{"formula": "Ga2MgSb4Si", "sg": "I-42m", "xc": "PBEsol", "remark": "doubtful: two programs disagree under PBEsol", "κ_L,c(300 K) [W/(m·K)]": 10.19}
{"formula": "PtO2", "sg": "P63mc", "case": "-2% biaxial strain in the (0001) plane", "xc": "r²SCAN+D3(BJ)", "remark": "doubtful", "κ_L,c(300 K) [W/(m·K)]": 3.306}
{"formula": "Cd3MgS4", "sg": "P-4m2", "xc": "r2SCAN", "remark": "doubtful: two programs disagree under PBEsol", "κ_L,c(300 K) [W/(m·K)]": 7.386}
{"formula": "Al2CdGeN4", "sg": "I-42m", "xc": "PBEsol", "remark": "doubtful: two programs disagree under PBEsol", "κ_L,c(300 K) [W/(m·K)]": 46.45}
{"formula": "As2In4PSb", "sg": "R3m", "xc": "PBEsol", "remark": "doubtful", "κ_L,c(300 K) [W/(m·K)]": 7.888}
{"formula": "Al2B3N5", "sg": "R3m", "case": "under biaxial strain of -1.5% in the (0001) plane", "xc": "r2SCAN", "remark": "doubtful", "κ_L,c(300 K) [W/(m·K)]": 52.53}
{"formula": "Al2BGaN4", "sg": "I-42m", "xc": "PBEsol", "remark": "doubtful: two programs disagree under PBEsol", "κ_L,c(300 K) [W/(m·K)]": 67.11}
{"formula": "3R-Se2W", "xc": "rVV10", "remark": "doubtful", "κ_L,c(300 K) [W/(m·K)]": 2.599, "measured": "Se2W (P63/mmc): thermal conductivity = 2.45 W/(m K) (along c, 295 K, time-domain thermoreflectance)"}
{"formula": "AsCuGa2Te2", "sg": "I-4m2", "xc": "r2SCAN", "remark": "doubtful", "κ_L,c(300 K) [W/(m·K)]": 9.723}
{"formula": "Ga2S2Te", "sg": "I41md", "xc": "PBEsol", "remark": "doubtful", "κ_L,c(300 K) [W/(m·K)]": 3.028}
{"formula": "HgMg2S4Zn", "sg": "P3m1", "xc": "r2SCAN", "remark": "doubtful", "κ_L,c(300 K) [W/(m·K)]": 1.131}
{"formula": "GeSi5", "sg": "I-4m2", "case": "at 3 GPa", "xc": "PBEsol", "remark": "doubtful: two programs disagree under PBEsol", "κ_L,c(300 K) [W/(m·K)]": 45.58}
{"formula": "BSe", "sg": "P-3m1", "xc": "r²SCAN+rVV10", "remark": "doubtful: two programs disagree under rev-vdW-DF2", "κ_L,c(300 K) [W/(m·K)]": 2.860}
{"formula": "ferroelectric LiO3Ta", "sg": "R3c", "case": "+1.5% uniaxial deformation along [0001]", "xc": "r2SCAN", "remark": "doubtful", "κ_L,c(300 K) [W/(m·K)]": 8.274, "measured": "unstrained LiO3Ta (trigonal, R3c): thermal conductivity = 4.4 W/(m K)"}
{"formula": "AlBN2", "sg": "R3m", "case": "at 10 GPa", "xc": "PBEsol", "remark": "doubtful", "κ_L,c(300 K) [W/(m·K)]": 52.34}
{"formula": "r-BN", "sg": "R3m", "case": "-1% uniaxial deformation along [11-20]", "xc": "rev-vdW-DF2", "remark": "doubtful", "κ_L,c(300 K) [W/(m·K)]": 6.473, "measured": "unstrained BN (hexagonal, P63/mmc): thermal conductivity = 3 W/(m K) (along c, approximate value)"}